tetragonal InGaAl2N4 in P-4m2, tetragonal was studied in PBE0@PBE, where its calculated band gap equals 3.43 eV.

orthorhombic In2Al2AsSb3 in Imm2, orthorhombic (at 2 GPa) was studied in DFT-PBE, where its calculated band gap equals 0.00 eV.

Within HSE06@PBE, tetragonal SrBaF4 in P4/mmm, tetragonal is found to have a calculated band gap of 8.63 eV.

Within DFT (LDA), cubic SiC7 in P-43m, cubic is found to have a calculated band gap of 2.61 eV.

Ge2STe in Cm (-3% biaxial strain in the (100) plane) was studied in GW (G₀W₀@PBE) (remark: doubtful: the gap is so narrow that the bands may be crossed or inverted), where its calculated band gap equals 0.03 eV.

orthorhombic IrCu3 in Cmmm, orthorhombic (at 12 GPa) was studied in AM05, where its calculated band gap equals 0.00 eV.

Within PBE+D3(BJ), Mo2SSe3 in P3m1 (+2% biaxial strain in the (0001) plane) is found to have a calculated band gap of 0.50 eV.

monoclinic LiBaB3S6 in Cc, monoclinic (under biaxial strain of +2% in the (001) plane) was studied in HSE06@PBE, where its calculated band gap equals 3.91 eV.

orthorhombic ZrTiO4 in Cmmm, orthorhombic was studied in DFT-HSE06, where its calculated band gap equals 3.63 eV. Measurements on ZrTiO4 (alloy, Pbcn) find a band gap of 3.65 eV (diffuse reflectance at room temperature).

orthorhombic Ga2BAs3 in Imm2, orthorhombic (under biaxial strain of -3% in the (010) plane) was studied in GW (G₀W₀@PBE), where its calculated band gap equals 0.76 eV.

trigonal GaAl2As2Sb in P3m1, trigonal was studied in B3PW91, where its calculated band gap equals 1.09 eV.

W2Mo2GeSi7 in Pm was studied in DFT-r2SCAN, where its calculated band gap equals 0.00 eV.

A 2D sheet of Pb2SSe (uniaxially strained by +4% along a shortest lattice vector) was studied in GLLB-SC, where its calculated band gap equals 1.86 eV.

Within DFT-r2SCAN, orthorhombic Pb2SnTiO6 in Pmm2, orthorhombic (+4.5% [100]/[010] shear strain) is found to have a calculated band gap of 2.33 eV.

Within DFT-PBE, PtNi3Si4 in P4/mmm (on the lattice of PtNi3Ge4) is found to have a calculated band gap of 0.00 eV.

Within B3LYP, alpha-VSO5 in P4/n, tetragonal (ISPIN = 1) is found to have a calculated band gap of 0.00 eV.

zinc-blende CdS in F-43m, cubic (-1% [001] uniaxial strain) was studied in HSE06@PBE, where its calculated band gap equals 2.00 eV. As measured, unstrained CdS (cubic, F-43m) has a band gap of 2.41 eV.

Within DFT-PBE, triclinic SnGeSi2O8 in P1, triclinic (under biaxial strain of +2.4% in the (001) plane) is found to have a calculated band gap of 3.25 eV.

Within vdW-DF2, trigonal Ti3Ta2Nb3C4 in P3m1, trigonal (under biaxial strain of +2.4% in the (0001) plane) is found to have a calculated band gap of 0.00 eV.

Within HSE06@PBE, Zr3N2O3 in Cmc21 (+2.25% biaxial strain in the (001) plane) is found to have a calculated band gap of 4.18 eV.

cubic perovskite CsCdF3 was studied in HSE06@PBE, where its calculated band gap equals 5.26 eV.

Sr2ZrTiO6 in I4/m was studied in HSEsol, where its calculated band gap equals 4.05 eV.

trigonal Sn3NbS5Se3 in P3m1, trigonal was studied in r2SCAN+D3(BJ), where its calculated band gap equals 0.00 eV.

Within PBE0, orthorhombic Hf2SnGeO8 in Immm, orthorhombic (under biaxial strain of +1% in the (100) plane) is found to have a calculated band gap of 4.44 eV.